DFT results

HSE06+D3 gives C18H12N4 (P-1, triclinic) a cell length a of 6.399 Å, a b-axis lattice constant of 7.488 Å, a c-axis length of 8.157 Å, a crystallographic density Dx of 1.281 g/cm³, an average nearest-neighbor distance of 1.140 Å and a shortest H nearest-neighbour distance of 1.081 Å. Experimentally, C18H12N4 (P-1) has a = 6.389, b = 7.608, c = 8.311 Å (single crystal, 295 K, single-crystal X-ray diffraction, on the paper's own axes).
r2SCAN gives Mo4Cu3 (Fmmm, orthorhombic) a cell length a of 3.392 Å, a b-axis lattice constant of 3.899 Å, a c-axis length of 29.45 Å, a crystallographic density Dx of 9.794 g/cm³, an average nearest-neighbor distance of 2.584 Å and a shortest Mo nearest-neighbour distance of 2.584 Å.